First-principles data

When LaB₂C₂ (P4/mbm) is calculated with LAK (remark: doubtful: it includes the strain energy of another functional's geometry), the formation energy is -0.53 eV atom⁻¹.

When a (010) slab of marcasite iron ditelluride (9.2 Å film) is calculated with PBEsol, the electron work function is 4.76 eV.

When ordered Mg₀.₅Cd₀.₅O (P4/mmm) is calculated with PBE+D3(BJ) (remark: doubtful: it includes the strain energy of another functional's geometry), the mixing energy relative to MgO and CdO in the Fm-3m structure is 146.6 meV atom⁻¹.

When a neutral Te vacancy in LaSbTe (P4/nmm) (24-atom cell, from the pure elements) is calculated with PET-OMat-S (machine-learned potential), the energy of formation is 2.26 eV.

Experimentally, Y2O3 (cubic, Ia-3) has a mean surface energy of 1.66 J/m² (surface enthalpy). When the (0001) surface of Y2O3 (R-3c) (15.2 Å film) is calculated with SevenNet-l3i5 (machine-learned potential), the surface energy σ is 1.27 J m-2.

When HfNbO₄ (P-4m2) is calculated with LDA (remark: doubtful), the D(E) averaged from about 0.4 eV below to about 0.4 eV above EF is 0.513 states/eV per atom.

When the (010) surface of HfSnO4 (P21/m) (5.2 Å film) is calculated with PBE, the calculated band-gap energy is 1.78 eV.

We ran AM05 on ilmenite CdSnO3 (R-3) (remark: doubtful: it includes the strain energy of another functional's geometry) and found that its formation energy is -1.41 eV atom⁻¹.

We ran r2SCAN on Mg5ZnO6 (Cmmm) and found that its formation energy is -2.80 eV atom⁻¹.

When a (010) slab of Ta₃CN₂ (Amm2) (9.2 Å film) is calculated with PBEsol, the D(E) averaged from about 0.2 eV below to about 0.2 eV above EF is 0.487 states/eV per atom.

We ran PBEsol on Co2GaAl2 (P3m1) and found that its unit-cell edge length a is 3.981 angstrom, its unit-cell parameter c is 4.821 angstrom, its density is 6.061 g/cm^3, its average nearest-neighbor distance is 2.398 angstrom and its shortest interatomic distance d_min is 2.393 angstrom.

When a (100) slab of BSbO₄ (I-4) (9.6 Å film) is calculated with rSCAN, the ionization potential (IP) is 6.97 eV.

When a sheet of BAs (P63/mmc) (1 layer) is calculated with HSE06, the conduction band minimum below the vacuum level is 4.02 eV.

We ran PET-OMAD-S+D3(BJ) (machine-learned potential) on a sheet of BiSb3Se2Te4 (Pm) (2 layers) and found that its energy of cleavage is 0.72 J m-2.

We ran MACE-MPA-0 (machine-learned potential) on Na₂TaNbO₆ (C2) and found that its maximum zone-centre vibrational frequency of the computational cell is 723.7 cm⁻¹.

When a (001) slab of WMo₂Si₆ (C222) (6.6 Å film) is calculated with PBE, the electron work function is 4.38 eV.

Measurements on MoSe1.5Te0.5 (alloy, P63/mmc) find an optical gap of 1.42 eV (1 layer, photoluminescence peak). We ran HSE06@PBE on ordered MoSe₁.₅Te₀.₅ (Pmc2₁) and found that its calculated band-gap energy is 1.07 eV.

When Ga_{Ta}⁰ in GaTaC₂ (R3m) (28-atom cell, from the pure elements) is calculated with SevenNet-0 (machine-learned potential), the energy of formation is 2.04 eV.

When a (110) slab of half-Heusler LuPtBi (4.6 Å film) is calculated with PBE, the electron work function is 3.48 eV.

When MnAu₂ (I4/mmm) is calculated with PBEsol, the atomic volume is 16.2 Å³ per atom.

We ran rVV10 on a neutral Te vacancy (site 3 of 4) in WMo3S4Te4 (P3m1) (36-atom cell) and found that its mean outward relaxation of the nearest neighbours around the defect is -0.217 angstrom and its maximum atomic displacement in the host lattice is 0.245 angstrom.

We ran PET-OMAD-S+D3(BJ) (machine-learned potential) on Sb2STe2 (R3m) and found that its Voigt–Reuss–Hill shear modulus is 19.99 GPa, its modulus of elasticity (Hill average) is 52.82 GPa, its C11 is 75.94 GPa, its C12 is 31.58 GPa, its C13 is 42.03 GPa and its C33 is 60.62 GPa.

We ran PBE+D3(BJ) on Hᵢ⁰ in InGaPAs (R3m) (under -0.75% of biaxial strain in the (0001) plane (on the ordered crystal's own axes), 28-atom cell, from the pure elements) (remark: doubtful: it includes the strain energy of another functional's geometry) and found that its energy of formation is 1.49 eV.

When V_{Ru}⁰ (site 1 of 3) in WRu₃O₈ (Pmmm) (24-atom cell, from the pure elements) is calculated with optB86b-vdW (remark: doubtful: it includes the strain energy of another functional's geometry), the energy of formation is 3.02 eV.

When Be₂CdZnTe₂Se₂ (Cm) is calculated with revPBE+D3, the calculated band-gap energy is 1.64 eV.

We ran r2SCAN on a (11-20) slab of ordered Cd₀.₅Zn₀.₅Se (R3m) (10.3 Å film) and found that its surface energy σ is 0.34 J m-2.

Measurements on TaGa3 (I4/mmm) find a volume of 16.05 Å³/atom (diffraction). We ran PET-MAD-S 1.6 (machine-learned potential) on TaGa3 (I4/mmm) and found that its atomic volume is 15.5 Å³ per atom.

When Cs2MnHF5 (I4mm) is calculated with r2SCAN, the magnetization M is 0.33 μ_B/atom.

When NaLiTaNbO₆ (R3) is calculated with revPBE (remark: doubtful), the hole conductivity effective mass (directional harmonic mean) is 2.352 m_0.

We ran MACE-MPA-0 (machine-learned potential) on the (110) surface of ZrTiN2 (P4/mmm) (4.4 Å film) and found that its surface energy σ is 1.38 J m-2.

We ran HSE06@PBE on a (11-20) slab of Li₄NCl (R-3m) (7.2 Å film) and found that its calculated lowest direct band-gap energy E_dir is 2.491 eV.

When As_{Se} (site 1 of 2) in ordered GeS₀.₅Se₁.₅ (C2) (16.7% As) is calculated with PBE (remark: doubtful), the calculated largest energy gap near the Fermi level is 0.703 eV.